Simulation summary

When SnPtS (R3) is calculated with vdW-DF3-opt2, the computed smallest valence-to-conduction band separation at the same k-point is 1.01 eV.
When BiLaO2Se (Amm2) (nonmagnetic calculation) is calculated with DFT (r2SCAN), the computed smallest valence-to-conduction band separation at the same k-point is 1.66 eV.
When ScKOF2 (P4/mmm) is calculated with hybrid DFT (HSE06), the computed smallest valence-to-conduction band separation at the same k-point is 5.61 eV.
When MgTi2O10As2 (P21/c) is calculated with hybrid DFT (HSE06), the computed smallest valence-to-conduction band separation at the same k-point is 5.19 eV.
We ran hybrid DFT (HSE06) on CdHSI (Pmn21) and found that its computed smallest valence-to-conduction band separation at the same k-point is 2.45 eV.
When CsRbCu2Se2 (P21/m) is calculated with hybrid DFT (HSE06), the computed smallest valence-to-conduction band separation at the same k-point is 2.58 eV.
When UO2F2 (R-3m) is calculated with hybrid DFT (HSE06), the computed smallest valence-to-conduction band separation at the same k-point is 5.00 eV.
When Sn2SeBr2 (R-3m) is calculated with HSE06+D3, the computed smallest valence-to-conduction band separation at the same k-point is 1.13 eV, the calculated density is 5.27 g/cm³ and the formation energy ΔEcp relative to the most competing phases is 69 meV/atom.
When TiZr2Pb3O9 (P3m1) is calculated with hybrid DFT (HSE06), the computed smallest valence-to-conduction band separation at the same k-point is 4.02 eV, the calculated density is 7.97 g/cm³ and the formation energy ΔEcp relative to the most competing phases is 46 meV/atom.
We ran DFT (r2SCAN) on CaNa2Te2O8 (P2) and found that its computed smallest valence-to-conduction band separation at the same k-point is 2.51 eV.
When P2-NaCoO2 (P63/mmc) is calculated with r2SCAN+U, the computed smallest valence-to-conduction band separation at the same k-point is 2.82 eV.
When Zn2RaAs2 (I4/mmm) is calculated with hybrid DFT (HSE06), the computed smallest valence-to-conduction band separation at the same k-point is 0.95 eV.
We ran DFT (r2SCAN) on Cu3Dy2CsS5 (Cmcm) (remark: 4f levels left out) and found that its computed smallest valence-to-conduction band separation at the same k-point is 1.72 eV.
When sodium peroxide (P-62m) is calculated with hybrid DFT (HSE06), the computed smallest valence-to-conduction band separation at the same k-point is 4.43 eV, the calculated density is 2.63 g/cm³ and the formation energy ΔEcp relative to the most competing phases is -74 meV/atom. In the lab, Na2O2 (P-62m) shows a density of 2.6 g/cm³ (hexagonal).
When PdCs3F5 (Pnma) is calculated with hybrid DFT (HSE06), the computed smallest valence-to-conduction band separation at the same k-point is 4.17 eV.
We ran hybrid DFT (HSE06) on GaMgI3 (R-3) and found that its computed smallest valence-to-conduction band separation at the same k-point is 3.33 eV.
We ran hybrid DFT (HSE06) on double perovskite YBa2SbO6 and found that its computed smallest valence-to-conduction band separation at the same k-point is 5.83 eV, its computed SOC-corrected band gap is 5.83 eV, its calculated density is 6.48 g/cm³ and its formation energy ΔEcp relative to the most competing phases is -95 meV/atom.
When GaAlF4 (C2/c) is calculated with hybrid DFT (HSE06), the computed smallest valence-to-conduction band separation at the same k-point is 4.60 eV.
We ran hybrid DFT (HSE06) on HgInGaSe2 (Pmn21) and found that its computed smallest valence-to-conduction band separation at the same k-point is 1.45 eV.
We ran hybrid DFT (HSE06) on Cd4SrO5 (I4/m) and found that its computed smallest valence-to-conduction band separation at the same k-point is 2.27 eV.
We ran HSE06+D3 on alpha-PbO (P4/nmm) and found that its computed smallest valence-to-conduction band separation at the same k-point is 3.31 eV, its calculated density is 9.69 g/cm³ and its formation energy ΔEcp relative to the most competing phases is -173 meV/atom. In the lab, it shows a smallest direct gap of 2.84 eV (300 K, optical absorption) and a density of 9.34 g/cm³ (red, tetragonal (litharge), 303 K).
When potassium metavanadate (Pbcm) is calculated with hybrid DFT (HSE06), the computed smallest valence-to-conduction band separation at the same k-point is 4.62 eV. Experimentally, it has a band gap of 3.1 eV (powder, 295 K, diffuse reflectance).
When alpha-cuprous aluminum tetrachloride is calculated with hybrid DFT (HSE06), the computed smallest valence-to-conduction band separation at the same k-point is 4.63 eV. Experimentally, CuAlCl4 (P-42c) has an optical gap of 4.39 eV (powder, diffuse reflectance).
When PaSbO4 (I41/amd) is calculated with hybrid DFT (HSE06), the computed smallest valence-to-conduction band separation at the same k-point is 2.98 eV.